Within DFT-r2SCAN, orthorhombic C₂Ge₂Mo₃Pb in Cmm2 is found to have a formation enthalpy of 0.67 eV/atom.
Within MACE-MPA-0 (machine-learned potential), YScTa2O8 in C2 (+4.5% shear strain between [100] and [010]) is found to have a strain energy of 2.072 meV atom⁻¹ and a shear stress of 1.246 GPa.
monoclinic ordered AlSb₀.₂₅P₀.₂₅As₀.₅ in Pm ((001) biaxial strain, ε = -2%) was studied in GFN1-xTB (tight binding), where its lowest zone-center optical phonon frequency (negative if imaginary) equals -46.59 cm-1.
Within DFT-PBEsol, orthorhombic GeO₂SeTi in Pmm2 (remark: doubtful: the gap is so narrow that the bands may be inverted) is found to have an electron band mass of 0.18 m₀.
Within DFT-r2SCAN, trigonal F₆FeGaNa in P321 is found to have a magnetization M of 0.45 μB per atom.
orthorhombic O₉STe₂ in Cmmm (at 4 GPa) was studied in DFT-PBE, where its mean density of states in a window of roughly ±0.4 eV centred on EF equals 0.230 states/eV per atom.
Within DFT (LDA), hexagonal AlCu in P6̄m2 ((0001) biaxial strain, ε = +0.8%) is found to have a mean density of states in a window of roughly ±0.2 eV centred on EF of 0.245 states/eV per atom, a strain energy of 0.977 meV atom⁻¹ and a mean in-plane stress σ∥ (positive = tensile) of 1.740 GPa.
Within PET-MAD-S 1.6 (machine-learned potential), an atomically thin sheet of PtSe₄Sn (ε_biax = -2% in plane) (remark: without LO-TO splitting) is found to have a top zone-centre optical mode of 226 cm-1.
Within DFT-PBEsol, γ-NOTa (under uniaxial strain of +1.6% in the [001] direction, other dimensions fixed) (remark: doubtful) is found to have a directionally averaged hole effective mass (harmonic mean) of 1.080 m₀.
A sheet of VOBr (-0.75% biaxial strain in its plane) was studied in DFT (LDA), where its mean density of states in a window of roughly ±0.2 eV centred on EF equals 0.846 states/eV per atom, its spin polarization near EF equals 98.14 %, its max. atomic spin moment ms equals 1.846 μ_B and its average in-plane stress σ2D (+ tensile, − compressive) equals -1.141 N/m.
hexagonal La₂Pb in P6₃/mmc was studied in DFT-r2SCAN, where its mean atomic volume equals 33.1 Å³ per atom.
Within LAK, LaCo3B4O12 in R32 (+3% biaxial strain in the (0001) plane) is found to have a directionally averaged hole effective mass (harmonic mean) of 2.396 m₀.
Within DFT-PBE, monoclinic O₈Si₃Zr in C2/m is found to have an electron band mass of 1.07 m₀.
B2 AgMg ((111) biaxial strain, ε = +1.5%) was studied in SevenNet-0 (machine-learned potential), where its mean atomic volume equals 19.0 Å³ per atom. As measured, unstrained AgMg (Pm-3m) has a volume of 16.85 Å³/atom (diffraction).
Bi8Te9 in R-3m (-2% biaxial strain in the (0001) plane) was studied in r2SCAN+D3(BJ), where its lattice strain perpendicular to the (0001) planes equals 2.471 %.
rhombohedral ordered In₀.₅Ga₀.₅AlO₃ in R3 (at 7.5 GPa) was studied in HSE06@PBE, where its calculated minimum vertical band gap equals 5.394 eV.